Calculated properties

Task: estimate the DFT (r2SCAN) result for ZrCoGa2 (I4mm) (remark: the magnetic order is undecided).
Answer: magnetic moment per atom 0.00 Bohr magnetons per atom

Task: estimate the hybrid DFT (HSE06) result for CuMg30GaV16O72 (P3).
Answer: theoretical energy band gap 1.85 eV

Experimentally, InLiTe2 (tetragonal, I-42d) has a band gap of 1.5 eV (direct).
Task: estimate the hybrid DFT (HSE06) result for tetragonal InLiTe₂ (P-4m2, No. 115).
Answer: theoretical minimum direct band gap 1.69 eV

Q: What does DFT (r2SCAN) give for the (321) surface of Ni2B (I4/mcm) (no spin)?
A: The surface formation energy is 2.55 J m⁻².

Task: estimate the DFT (r2SCAN) result for tetragonal V₂La₂BaO₇ (I4/mmm, No. 139).
Answer: theoretical energy band gap 0.40 eV

Task: estimate the DFT (r2SCAN) result for orthorhombic MgNaSF (Pnma, No. 62).
Answer: modulus of rigidity (G) 22 GPa and modulus of elasticity in tension 56 GPa

Q: What does DFT (r2SCAN) give for Ba4Sb2O (Pcca)?
A: The modulus of rigidity (G) is 14 GPa and the modulus of elasticity in tension is 36 GPa.

Task: estimate the DFT (r2SCAN) result for LaPd5CuSn (P4/mmm).
Answer: heat of formation -0.59 eV atom⁻¹

Q: What does r2SCAN+U give for a (101)-oriented surface of tetragonal Ge₂MoO₆ (P4₂/mnm, No. 136)?
A: The surface formation energy is 1.08 J m⁻².

Q: What does DFT (r2SCAN) give for SrCo4Si2 (P4/nmm)?
A: The heat of formation is -0.32 eV atom⁻¹.

Task: estimate the hybrid DFT (HSE06) result for tetragonal VTl₃O₄ (I-42m, No. 121).
Answer: theoretical minimum direct band gap 2.70 eV

Task: estimate the DFT (r2SCAN) result for orthorhombic Ir₂RhMgO₈ (Immm, No. 71).
Answer: heat of formation -1.24 eV atom⁻¹

In experiments on Mg2CaN2 (P-3m1), the band gap is 3.2 eV (trigonal P-3m1, powder, 300 K, diffuse reflectance).
Task: estimate the r2SCAN+rVV10 result for trigonal Mg₂CaN₂ (P-3m1, No. 164).
Answer: theoretical energy band gap 2.77 eV

Task: estimate the r2SCAN+U+rVV10 result for Ba4Fe6O12Te (I-43m).
Answer: largest atom-resolved magnetic moment 3.66 Bohr magnetons, magnetic polarization J 0.00 T and energy by which FM order is favored over the best competing order -346 meV per magnetic atom

Task: estimate the DFT (r2SCAN) result for a (011)-oriented surface of orthorhombic ThH₂S (Pmmn, No. 59).
Answer: ionisation energy 6.19 eV

Measurements on Mg2SiO4 (Pnma) find a density of 3.222 g/cm³ (300 K).
Q: What does DFT (r2SCAN) give for orthorhombic Mg₂SiO₄ (Cmc2₁, No. 36)?
A: The density ρ is 3.85 g/cm^3, the ΔE vs. competing phases is 208 meV atom⁻¹ and the cohesive energy per atom is 5.65 eV atom⁻¹.

Task: estimate the DFT (r2SCAN) result for a (501)-oriented surface of tetragonal Ru₅WSc₄ (P4/m, No. 83).
Answer: surface formation energy 2.47 J m⁻²

Task: estimate the derived from HSE06, and from the study of self-trapping (r2SCAN+rVV10, with the carrier's self-interaction removed), with any spin-orbit correction result for triclinic Na₅LiC₆O₁₂ (P-1, No. 2).
Answer: theoretical Eg (incl. any SOC shift) − STH level depth 1.61 eV

Task: estimate the r2SCAN+rVV10 result for triclinic Ta₂IrRhTe₄ (P-1, No. 2).
Answer: magnetic moment per atom 0.00 Bohr magnetons per atom

Task: estimate the DFT (r2SCAN) result for Sr16HgHf7O32 (P2/m).
Answer: modulus of rigidity (G) 56 GPa and modulus of elasticity in tension 146 GPa

Task: estimate the r2SCAN+rVV10 result for monoclinic HfNiF₇ (P2₁, No. 4).
Answer: density ρ 5.72 g/cm^3, ΔE vs. competing phases 62 meV atom⁻¹ and cohesive energy per atom 5.09 eV atom⁻¹

Task: estimate the DFT (r2SCAN) result for triclinic Sn₁₆NbLu₇ (P-1, No. 2).
Answer: average volume per atom 24.5 A^3/atom

Q: What does r2SCAN+rVV10 give for a (122)-oriented surface of tetragonal Be₁₀Cd₉PbTe₂₀ (I-4, No. 82)?
A: The surface formation energy is 0.41 J m⁻².

Q: What does DFT (r2SCAN) give for NdCdAsO (P4/nmm) (remark: 4f moments left out)?
A: The magnetic moment per atom is 0.00 Bohr magnetons per atom.

Task: estimate the DFT (r2SCAN) result for rhombohedral Ag₂PtF (R3m, No. 160) (remark: the magnetic order is undecided).
Answer: largest atom-resolved magnetic moment 0.44 Bohr magnetons, magnetic polarization J 0.06 T, absolute spin polarisation at the Fermi level 49 % and energy by which FM order is favored over the best competing order 5 meV per magnetic atom

Q: What does DFT (r2SCAN) give for orthorhombic TcBaK₃Sb₃F₂₄ (Pmm2, No. 25)?
A: The heat of formation is -2.86 eV atom⁻¹.

Q: What does DFT (r2SCAN) give for trigonal CrAg₂O₂ (P-3m1, No. 164)?
A: The first-step weight loss due to O₂ release is 2.7 %.

Q: What does hybrid DFT (HSE06) give for trigonal ZnSi₂N₂ (P-3m1, No. 164)?
A: The theoretical minimum direct band gap is 1.39 eV.

Q: What does r2SCAN+U+rVV10 give for rhombohedral MnAs₂F₁₂ (R-3, No. 148)?
A: The modulus of rigidity (G) is 14 GPa and the modulus of elasticity in tension is 35 GPa.

Q: What does DFT (r2SCAN) give for cubic Ti₂Sc₂N₄H (Fd-3m, No. 227)?
A: The magnetic moment per atom is 0.00 Bohr magnetons per atom.

Task: estimate the r2SCAN+rVV10 result for tetragonal LaBaSb (P4/nmm, No. 129).
Answer: average volume per atom 38.3 A^3/atom

Task: estimate the DFT (r2SCAN) result for SrAg3F6 (Cmmm).
Answer: largest atom-resolved magnetic moment 0.46 Bohr magnetons, magnetic polarization J 0.00 T and energy by which FM order is favored over the best competing order -1 meV per magnetic atom